Formula; Symmetry; Method; Remark; Top optical phonon [cm⁻¹]; measured
Ge2 Pd1 Pt1 Se2; P2₁; r2SCAN+rVV10; without LO-TO splitting; 246; -
KSbF6; Ia-3; r2SCAN+rVV10; without LO-TO splitting; 660; -
K3TlF6; Pn-3; r²SCAN; without LO-TO splitting; 465; -
beta-lead fluoride; -; HSE06; without LO-TO splitting; 242; highest zone-centre phonon 257 cm⁻¹ (300 K, Raman scattering)
Br3 Cl2 La1 O4; P1̄; r2SCAN+rVV10; without LO-TO splitting; 820; -
K2Na(SCN)3; R3c; r²SCAN; without LO-TO splitting; 2137; -
antimony tribromide (SbBr₃); R3̄; r2SCAN+rVV10; without LO-TO splitting; 221; -
Al1 Bi2 O8 Re1; Pm; r²SCAN; without LO-TO splitting; 994; -
In1 Na1 Te2; R3̄m; r2SCAN+rVV10; without LO-TO splitting; 171; -
barium hydroxychloride (Ba(OH)Cl); P6₃mc; r2SCAN+rVV10; without LO-TO splitting; 3757; -
potassium tetracyanopalladate(II) (K₂Pd(CN)₄); P2₁/c; HSE06; without LO-TO splitting; 2263; -
RhSbAs; P21/c; r²SCAN; without LO-TO splitting; 273; -